According to r²SCAN, GaCuO2 (C2/m) has an elastic Debye temperature of 484.3 K. According to HSE, ordered PbSi0.25Ge0.75 (P3m1) has an elastic constant C33 of 98.13 GPa, an elastic constant C44 of 22.02 GPa, a Poisson's ratio (Hill average) of 0.248, a longitudinal speed of sound in a polycrystal of 3.342 km/s, a transverse speed of sound in a polycrystal of 1.933 km/s and an elastic Debye temperature of 203.1 K. According to r²SCAN, InBi (I4/m) has a volume of 30.4 Å³/atom. Experimentally, InBi (P4/nmm) has a volume of 29.88 Å³/atom (diffraction). According to GGA-PBEsol, Pb7CdTe8 (Pmmm) has a lowest optical phonon at the zone centre (negative if imaginary) of -38.01 cm⁻¹. At the PET-MAD-S 1.6 (machine-learned potential) level, AuSn2In (P4/mmm) shows a lowest optical phonon at the zone centre (negative if imaginary) of -31.18 cm⁻¹. According to GGA-PBEsol, ZrAg2 (I4/mmm) (at the lattice parameters of YAg2) (remark: doubtful) has a resistivity times mean free path, ρλ (along c) of 84.68 10⁻¹⁶ Ω m². According to r²SCAN, GeSi3O8 (P2/m) has an elastic Debye temperature of 1061 K. According to HSE, Pb3Sn2S3Se2 (R3m) (at a pressure of 2 GPa) has a volume of 26.0 Å³/atom. According to r2SCAN+D3(BJ)-ATM, cubic K2LiAlH6 (ε_biax = +1.6% in the (001) plane) has a lowest optical phonon at the zone centre (negative if imaginary) of 152.7 cm⁻¹, a mean electronic relative permittivity of 3.265, a long-wavelength refractive index (mean over directions) of 1.807 and a birefringence (extraordinary less ordinary index) of -0.014. According to r²SCAN, rhombohedral perovskite KNbO3 (+4.5% shear, axes [11-20] and [1-100]) has a static dielectric constant of 52.9. In experiments on unstrained KNbO3 (perovskite, Amm2), the static permittivity is 700 (298 K). According to r²SCAN, Nb ([001] axis strained uniaxially by +0.75%) has a resistivity times mean free path, ρλ (in the basal plane) of 3.955 10⁻¹⁶ Ω m², a resistivity times mean free path, ρλ (along c) of 3.993 10⁻¹⁶ Ω m², an energy relative to the unstrained cell of 0.617 meV/atom and a uniaxial stress, positive in tension of 1.233 GPa. At the HSE level, MnGaSi (I4/mmm) (+2% biaxial strain in the (001) plane) shows a density of states within about 0.2 eV of the Fermi level of 0.199 states/eV per atom, an energy relative to the unstrained cell of 11.25 meV/atom and a mean in-plane stress, positive in tension of 6.631 GPa. According to LDA, Hf2CGe (R3m) has a volume of 15.2 Å³/atom. At the r²SCAN level, RuAl5 (P2/m) shows a density of states within about 0.2 eV of the Fermi level of 0.380 states/eV per atom. At the HLE17 level, PbCd4Se5 (I-4) (remark: doubtful) shows a hole mass (harmonic mean over directions) of 1.414 m_e. According to GGA-PBEsol, MoRh (P-6m2) has a density of states within about 0.2 eV of the Fermi level of 0.926 states/eV per atom, a mean Fermi velocity of 4.926 10⁵ m/s, a shear modulus (Hill average) of 123.7 GPa, a Young's modulus (Hill average) of 325.1 GPa, an elastic constant C11 of 428.2 GPa and an elastic constant C12 of 246.5 GPa. According to r2SCAN+D3(BJ), cinnabar (HgS) has a lowest optical phonon at the zone centre (negative if imaginary) of 35.79 cm⁻¹. According to r2SCAN+D3(BJ)-ATM, K2PtTe2 (Cmc21) has a formation energy of -0.95 eV/atom. According to PET-OMat-S (machine-learned potential), BaRh2Zn (C2/m) has a volume of 24.4 Å³/atom. According to GGA-PBEsol, Ba3AlO (Pm-3m) has a volume of 31.2 Å³/atom. At the PET-MAD-S 1.6 (machine-learned potential) level, Zr3Ta2Al (Cmmm) (remark: doubtful: the cell and its end members may not have kept one structure) shows an energy of mixing from Ta5Al and Zr5Al in the Cmmm structure of 95.04 meV/atom. According to r2SCAN+rVV10, SrYZn2Ga2 (P-3m1) has a density of states within about 0.2 eV of the Fermi level of 0.366 states/eV per atom. At the Tersoff (force field) level, GeSi2 (I41/amd) (+2% uniaxial strain along [100]) shows an energy relative to the unstrained cell of 3.723 meV/atom and a uniaxial stress, positive in tension of 2.877 GPa. At the HISS level, La2Lu2S4TeSe (C2) shows a calculated band gap of 3.02 eV. According to WC, ZnZr3 (Pmmn) (at the lattice parameters of MgZr3) has a density of states within about 0.2 eV of the Fermi level of 1.049 states/eV per atom. At the GGA-PBEsol level, Ba2HfS4 (I4/mmm) shows a volume of 26.6 Å³/atom. At the PET-OMat-S (machine-learned potential) level, Ta10VMo (C2/m) shows a shear modulus (Hill average) of 39.94 GPa, a Young's modulus (Hill average) of 111.9 GPa, a Poisson's ratio (Hill average) of 0.401, a longitudinal speed of sound in a polycrystal of 3.976 km/s, a transverse speed of sound in a polycrystal of 1.615 km/s and an elastic Debye temperature of 209.0 K. At the r²SCAN level, Cu2CdPbS2Se2 (C2) (+1.2% shear, axes [010] and [100]) shows a mean distance to the nearest neighbour of 2.396 Å, a shortest distance from Se to its first shell of neighbours of 2.442 Å and a longest distance from Se to its first shell of neighbours of 2.705 Å. At the PET-OMAD-S (machine-learned potential) level, In2Ga2SbAs3 (P4mm) shows an elastic Debye temperature of 215.8 K. At the r²SCAN level, cristobalite-type GeO2 (P41212) (ε = +2.25% along [100], all other strain components zero) shows a mean distance to the nearest neighbour of 1.744 Å, a shortest distance from O to its first shell of neighbours of 1.743 Å and a longest distance from O to its first shell of neighbours of 1.747 Å. According to HSE, PbVAsO6 (P312) has a lowest optical phonon at the zone centre (negative if imaginary) of -126.8 cm⁻¹. According to PET-OMAD-S (machine-learned potential), ScTiW4 (F-43m) has a bulk modulus of 203 GPa.